HSE06+D3(BJ) run on C2H2N2S2 (space group #61) finished: theoretical min. direct gap = 3.877 eV
r2SCAN run on YZrNO2 (space group I212121) finished: theoretical min. direct gap = 3.206 eV
LDA run on α-cristobalite germanium dioxide finished: theoretical min. direct gap = 3.299 eV; vs expt.: GeO2 (rutile, P42/mnm): band gap 4.6 eV (single crystal, spectroscopic ellipsometry)
SOGGA run on α-zinc pyrovanadate (space group #15) finished: theoretical min. direct gap = 2.535 eV